At the r2SCAN+U level, MnZrV2O8 (I-4) shows a volume of 10.7 Å3/atom. According to r2SCAN, Mn5Be2P (I4/mcm) has a magnetic moment per atom of 1.12 Bohr magnetons per atom. According to HSEsol, LiLuO2 (I41/amd) has a volume of 11.7 Å3/atom. According to PBE, Hg3Te2Cl2 (I213) has a ΔH_f of -0.43 eV/atom. According to r2SCAN+U, AgCoCrF6 (Pc) has a current spin polarization along the optimal direction of 0.0 %, a largest altermagnetic band splitting of 0.00 eV, an average altermagnetic (AM) splitting of opposite-spin bands of 0.000 eV and an energy of the lowest non-altermagnetic order relative to the lowest altermagnetic order of -1.7 meV per magnetic atom. According to r2SCAN, PaIrIn (Pnma) (spin-restricted) has a volume of 21.5 Å3/atom. According to r2SCAN, LiBO2 (lithium metaborate) (P41212) has a modulus of rigidity (G) of 115.5 GPa and a modulus of elasticity of 281 GPa. According to r2SCAN+rVV10, Mg8Mn2Si5 (I4/m) has a density ρ of 2.44 g/cm^3, a ΔE vs. competing phases of 80 meV per atom and a cohesive energy of 3.19 eV/atom. At the r2SCAN+rVV10 level, Cs2AgCoBr6 (Fm-3m) shows a volume of 29.6 Å3/atom. According to PBE, Ca3BiN (P63/mmc) (spin-restricted) has a calculated minimum vertical gap between the valence and conduction bands of 0.27 eV. At the HSE06 level, NaLaLu2O5 (Cm) shows a calculated minimum vertical gap between the valence and conduction bands of 5.56 eV. According to r2SCAN+U, SrLaCoO4 (P-1) has a calculated minimum vertical gap between the valence and conduction bands of 1.58 eV. According to PBE0, KNiCoF6 (Pmmm) has an E_g (PBE0) of 3.40 eV. According to r2SCAN+D4, Y3Bi4O8Br5 (P4mm) has a volume of 18.9 Å3/atom. At the r2SCAN level, CaO4H4(O2) (P-1) shows a density ρ of 2.29 g/cm^3, a ΔE vs. competing phases of 279 meV per atom and a cohesive energy of 3.52 eV/atom. In the lab, CaO4H4(O2) (α, monoclinic) shows a density of 2.553 g/cm³ (X-ray density). According to HSE06, Ca2PdH4 (Imm2) has a calculated energy band gap of 1.20 eV. At the r2SCAN+rVV10 level, wolframite-type FeVO4 (P2/c) shows a density ρ of 4.85 g/cm^3, a ΔE vs. competing phases of -11 meV per atom and a cohesive energy of 5.73 eV/atom. Experiment gives FeVO4 (P-1) a density of 3650 kg/m³. According to r2SCAN, Cu4Mn5F18 (P1) has a ΔH_f of -2.41 eV/atom. At the r2SCAN level, Ta3Co4Si2 (Cm) shows a magnetic moment per atom of 0.00 Bohr magnetons per atom. According to HSE06, monoclinic copper germanium sulfide (Cc) has a calculated energy band gap of 0.95 eV. When Cu2GeS3 (Cc) is measured, the band gap is 1.65 eV (powder, 295 K, quantum-efficiency edge). According to r2SCAN+U, KFePdF6 (F-43m) has a volume of 15.4 Å3/atom. According to HSE06, AgBr (silver bromide) (P3m1) has a ΔH_f of -0.45 eV/atom. When AgBr (II) is measured, the formation enthalpy is -23.78 kcal/mol (298 K). At the r2SCAN+U level, Cr2F5 (chromium(II,III) fluoride) (C2/m) shows a ΔH_f of -2.85 eV/atom. At the r2SCAN+U level, CuCoF3 (R-3c) shows a calculated minimum vertical gap between the valence and conduction bands of 0.78 eV.